Calculated properties

Calculations on face-centered cubic Pt with WC yield a bulk modulus B of 281 GPa. In the lab, it shows a bulk modulus of 276 GPa (fcc, 298 K, annealed).

Calculations on Si3SnC2 (space group P321) with DFT-PBEsol yield a me* of 0.39 mₑ.

With PET-OMat-S+D3(BJ) (machine-learned potential), we obtain for In3AlGa2S3Se3 (space group Cm) a bulk modulus B of 30 GPa.

Calculations on a selenium-for-sulfur substitution in ScS (space group R-3m) (under +3% of biaxial strain in the (111) plane, 1 in 16) with PET-MAD-S 1.6 (machine-learned potential) yield an energy of substitution of 0.63 eV.

Calculations on AlBr3 (space group C2/m) with HSE06@PBE yield a calculated VBM–CBM gap of 4.75 eV.

With SevenNet-0 (machine-learned potential), we obtain for a neutral iridium-on-palladium antisite defect in Ir2Pd (space group I4/mmm) (27-atom cell, Pd-rich) a formation energy of 0.23 eV.

With DFT-r2SCAN, we obtain for the (100) facet of D022 VAl3 (3.7 Å film) a calculated VBM–CBM gap of 0.00 eV.

With revPBE, we obtain for the (110) facet of bcc W (4.5 Å film) a calculated VBM–CBM gap of 0.00 eV. Measurements on bulk W (Im-3m) find a band gap of 0 eV (a metal, no gap).

Calculations on Ni2GeSi (space group Pmn21) with DFT-PBE yield a formation energy from the elements of -0.40 eV atom⁻¹.

With PET-MAD-S 1.6 (machine-learned potential), we obtain for a neutral W vacancy in WMo2Si6 (space group C222) (36-atom cell, from the pure elements) a formation energy of 2.36 eV.

With DFT (LDA), we obtain for InGaSSe (space group R3m) a volume per atom of 24.2 A^3/atom.

With DFT (LDA), we obtain for the (11-20) facet of Pb2SnCd2S5 (space group R3m) (8.0 Å film) (remark: doubtful: it includes the strain energy of another functional's geometry) a γ_surf of 0.50 J/m².

With r2SCAN+rVV10, we obtain for a two-dimensional crystal of SnGeS2 (space group Pmc21) (2 layers) (remark: doubtful) an EA of 3.95 eV.

With DFT (LDA), we obtain for a neutral sulfur-on-tungsten antisite defect (next to 3 S and 3 Se) in Nb2W2S5Se3 (space group P3m1) (36-atom cell, from the pure elements) (remark: doubtful: it includes the strain energy of another functional's geometry) a formation energy of 5.13 eV.

Calculations on a silicon-for-aluminum substitution (site 1 of 3) in Ti2Al5 (space group R-3m) (20% Si) with DFT-PBE yield a D(E) averaged from about 0.4 eV below to about 0.4 eV above EF of 0.686 states/eV per atom.

With DFT-PBE, we obtain for the (110) surface of BaPbSO6 (space group F-43m) (5.9 Å film) (remark: doubtful: the cells may differ in a second way, such as a distortion that only some of them made, so their differences needn't come from the stated change) a γ_surf of 0.13 J/m².